Computed values

Compound & Symmetry & System & Theory & Result & experimental value \\
\hline
zinc blende aluminium arsenide & - & - & DFT (PBEsol) & lattice constant a 5.674 Å; density 3.706 g/cm³; mean distance to the nearest neighbour 2.457 Å; shortest distance from As to its first shell of neighbours 2.457 Å; longest distance from As to its first shell of neighbours 2.457 Å & a = 5.66 Å (cubic, single crystal, 300 K), density 3.76 g/cm³ (zincblende, calculated from lattice parameter) \\
rock-salt KBr & Fm-3m & - & DFT (PBEsol) & lattice constant a 6.555 Å; density 2.806 g/cm³; mean distance to the nearest neighbour 3.277 Å; mean distance from Br to its 6 nearest neighbours 3.277 Å & a = 6.59 Å (rock salt, single crystal, X-ray diffraction), density 2.756 g/cm³ (single crystal) \\
graphite (carbon) & P6$_3$/mmc, #194 & - & rev-vdW-DF2 & lattice constant a 2.465 Å; lattice constant c 6.574 Å; density 2.306 g/cm³; mean distance to the nearest neighbour 1.423 Å; shortest distance from C to its first shell of neighbours 1.423 Å; longest distance from C to its first shell of neighbours 1.423 Å & a = 2.47, c = 6.724 Å (2H graphite, X-ray powder diffraction), density 3.51 g/cm³ (lonsdaleite) \\
A15 Mo$_3$Ge & - & - & DFT (PBEsol) & lattice constant a 4.908 Å; density 10.12 g/cm³; mean distance to the nearest neighbour 2.527 Å & a = 4.932 Å (β-W type), density 9.7 g/cm³ (cubic) \\
AlBP$_2$ & P-4m2, #115 & pressurized to 5 GPa & DFT (PBEsol) & lattice constant a 3.420 Å; lattice constant c 5.170 Å; density 2.739 g/cm³; mean distance to the nearest neighbour 2.083 Å; shortest distance from B to its first shell of neighbours 2.014 Å; longest distance from B to its first shell of neighbours 2.014 Å & - \\
SrGaSiH & P3m1 & - & DFT (PBEsol) & lattice constant a 4.149 Å; lattice constant c 4.841 Å; density 4.289 g/cm³; shortest distance from Sr to its first shell of neighbours 2.432 Å; longest distance from Sr to its first shell of neighbours 2.432 Å & a = 4.188, c = 5.003 Å (diffraction) \\
half-Heusler ScNiSb & - & pressurized to 5 GPa & DFT (PBEsol) & lattice constant a 5.956 Å; density 7.085 g/cm³; mean distance to the nearest neighbour 2.579 Å; shortest distance from Ni to its first shell of neighbours 2.579 Å; longest distance from Ni to its first shell of neighbours 2.579 Å; change in volume -3.897 % & ScNiSb (F-43m) at ambient pressure: a = 6.07 Å (X-ray diffraction) \\
Ruddlesden-Popper distrontium titanate & I4/mmm, #139 & -0.5% uniaxial deformation along [001] & DFT (PBEsol) & lattice constant a 3.881 Å; lattice constant c 12.46 Å; density 5.081 g/cm³; mean distance to the nearest neighbour 2.095 Å; shortest distance from Ti to its first shell of neighbours 1.941 Å; longest distance from Ti to its first shell of neighbours 1.977 Å & unstrained Sr2TiO4 (I4/mmm): density 4.7 g/cm³; unstrained Sr2TiO4 (K2NiF4 type, I4/mmm): a = 3.886, c = 12.597 Å \\
Hf$_2$TiC$_3$ & P-3m1, #164 & - & DFT (PBEsol) & lattice constant a 3.194 Å; lattice constant c 7.785 Å; density 10.64 g/cm³; mean distance to the nearest neighbour 2.243 Å & - \\
KO$_3$Br & R3m, #160 & pressurized to 4.5 GPa & r2SCAN meta-GGA & lattice constant a 5.788 Å; lattice constant c 7.627 Å; density 3.759 g/cm³; mean distance to the nearest neighbour 1.904 Å; shortest distance from K to its first shell of neighbours 2.836 Å; longest distance from K to its first shell of neighbours 2.923 Å & KO3Br (R3m) at ambient pressure: a = 6.01, c = 8.162 Å (295 K, powder X-ray diffraction), density 3.3 g/cm³ \\
sphalerite-type cadmium(II) telluride & - & pressurized to 4 GPa & DFT (PBEsol) & lattice constant a 6.323 Å; density 6.306 g/cm³; mean distance to the nearest neighbour 2.738 Å; shortest distance from Te to its first shell of neighbours 2.738 Å; longest distance from Te to its first shell of neighbours 2.738 Å; change in volume -7.642 % & CdTe (cubic, F-43m) at ambient pressure: density 5.86 g/cm³; CdTe (sphalerite, F-43m) at ambient pressure: a = 6.477 Å (298 K) \\
fcc iridium & - & - & r2SCAN meta-GGA & lattice constant a 3.853 Å; density 22.32 g/cm³; mean distance to the nearest neighbour 2.724 Å; mean distance from Ir to its 12 nearest neighbours 2.724 Å & a = 3.839 Å, density 22.65 g/cm³ (native iridium) \\
AlB2-type titanium diboride & P6/mmm, #191 & pressurized to 2.5 GPa & DFT (PBEsol) & lattice constant a 3.011 Å; lattice constant c 3.174 Å; density 4.632 g/cm³; mean distance to the nearest neighbour 1.943 Å; shortest distance from Ti to its first shell of neighbours 2.354 Å; longest distance from Ti to its first shell of neighbours 2.354 Å & TiB2 (P6/mmm) at ambient pressure: a = 3.03, c = 3.23 Å, density 4.5 g/cm³ (whisker) \\
wurtzite zinc monoxide & P6$_3$mc, #186 & +2.4% equibiaxial strain in (0001) & DFT (PBEsol) & lattice constant a 3.315 Å; lattice constant c 5.094 Å; density 5.574 g/cm³; mean distance to the nearest neighbour 1.992 Å; shortest distance from O to its first shell of neighbours 1.992 Å; longest distance from O to its first shell of neighbours 1.996 Å & unstrained ZnO (wurtzite (B4), P63mc): a = 3.248, c = 5.207 Å (powder, 300 K, energy-dispersive synchrotron XRD); unstrained ZnO (zincite, P63mc): density 5.66 g/cm³ (293 K) \\
fluorite-type plumbous fluoride & - & - & DFT (PBEsol) & lattice constant a 5.893 Å; density 7.959 g/cm³; mean distance to the nearest neighbour 2.552 Å; mean distance from Pb to its 8 nearest neighbours 2.552 Å & a = 5.927 Å (β, fluorite type), density 7.79 g/cm³ (fluorite, single crystal, 300 K, X-ray density) \\
cadmium monosulfide & Cmc2$_1$, #36 & - & DFT (PBEsol) & lattice constant a 4.130 Å; lattice constant b 7.152 Å; lattice constant c 6.721 Å; density 4.834 g/cm³; mean distance to the nearest neighbour 2.525 Å; mean distance from Cd to its 4 nearest neighbours 2.526 Å & CdS (greenockite, hexagonal, P63mc): density 4.82 g/cm³ \\
tetragonal PbTiO3 & P4mm & +1.6% biaxial strain in the (001) plane & DFT (PBEsol) & lattice constant a 3.923 Å; density 8.003 g/cm³; mean distance to the nearest neighbour 2.008 Å; shortest distance from Pb to its first shell of neighbours 2.517 Å & unstrained PbTiO3 (P4mm): density 7.9 g/cm³ (single crystal); unstrained PbTiO3 (tetragonal perovskite, P4mm): a = 3.904, c = 4.152 Å (300 K) \\
rock salt tantalum(IV) carbide & - & pressurized to 6 GPa & DFT (PBEsol) & lattice constant a 4.414 Å; density 14.90 g/cm³; mean distance to the nearest neighbour 2.207 Å; shortest distance from Ta to its first shell of neighbours 2.207 Å; longest distance from Ta to its first shell of neighbours 2.207 Å; change in volume -1.665 % & TaC (cubic, Fm-3m) at ambient pressure: density 14.5 g/cm³ (293 K); TaC (fcc, Fm-3m) at ambient pressure: a = 4.456 Å (298 K) \\
ordered Sc$_{0.5}$In$_{0.5}$N & R3m, #160 & +0.75% uniaxial deformation along [11-20] & DFT (PBEsol) & lattice constant a 3.480 Å; lattice constant c 16.82 Å; density 5.274 g/cm³; mean distance to the nearest neighbour 2.101 Å; shortest distance from Sc to its first shell of neighbours 2.075 Å; longest distance from Sc to its first shell of neighbours 2.106 Å & - \\
GaAl3N4 & I-42m & - & DFT (PBEsol) & lattice constant a 4.407 Å; lattice constant c 8.811 Å; density 4.012 g/cm³; mean distance to the nearest neighbour 1.900 Å; shortest distance from N to its first shell of neighbours 1.891 Å; longest distance from N to its first shell of neighbours 1.953 Å & - \\
rhombohedral perovskite lanthanum aluminium oxide & - & pressurized to 3 GPa & DFT (PBEsol) & lattice constant a 5.326 Å; lattice constant c 12.98 Å; density 6.681 g/cm³; mean distance to the nearest neighbour 2.007 Å; shortest distance from La to its first shell of neighbours 2.482 Å; longest distance from La to its first shell of neighbours 2.844 Å & LaAlO3 (pseudocubic perovskite, R-3c) at ambient pressure: density 6.51 g/cm³ (single crystal, 298 K); LaAlO3 (pseudocubic, R-3c) at ambient pressure: a = 3.792 Å (298 K, pseudocubic cell) \\
NiAs-type palladium monotelluride & - & -2.4% uniaxial deformation along [0001] & DFT (PBEsol) & lattice constant a 4.192 Å; lattice constant c 5.478 Å; density 9.323 g/cm³; mean distance to the nearest neighbour 2.760 Å; shortest distance from Te to its first shell of neighbours 2.781 Å; longest distance from Te to its first shell of neighbours 2.781 Å & unstrained PdTe (hexagonal NiAs-type, P63/mmc): a = 4.153, c = 5.673 Å (300 K, powder XRD); unstrained PdTe (kotulskite, nickeline type, P63/mmc): density 9.18 g/cm³ \\
cubic BAs & F-43m & at 12 GPa & DFT (PBEsol) & lattice constant a 4.665 Å; density 5.608 g/cm³; mean distance to the nearest neighbour 2.020 Å; shortest distance from B to its first shell of neighbours 2.020 Å; longest distance from B to its first shell of neighbours 2.020 Å; change in volume -7.064 % & BAs (F-43m) at ambient pressure: a = 4.779 Å (powder, 300 K, X-ray diffraction), density 5.22 g/cm³ \\
MgAgAs-type YAuPb & - & - & DFT (PBEsol) & lattice constant a 6.736 Å; density 10.72 g/cm³; mean distance to the nearest neighbour 2.917 Å & a = 6.729 Å (MgAgAs type, X-ray powder diffraction) \\